DFT results

Measurements on FeS2 (Pa-3) find a formation enthalpy of -178.2 kJ/mol (pyrite, 298 K). pyrite FeS2 was studied in PBEsol, where its E_f equals -0.71 eV/atom. Within HSE06+D3, BaTm2CuO5 [Pnma] (remark: 4f levels left out) is found to have a calculated band gap of 3.81 eV. Measurements on PdS2 (Pbca) find a = 5.46, b = 5.541, c = 7.531 Å (powder, on the paper's own axes). Within vdW-DF-cx, orthorhombic PdS2 is found to have a lattice parameter along the a axis of 5.484 Å, a cell length b of 5.562 Å and a cell parameter along the c axis of 7.287 Å. In experiments on Sc2O3 (Ia-3), the bulk modulus is 154 GPa. cubic Sc2O3 [Ia-3] was studied in HSE06, where its B_0 equals 183 GPa.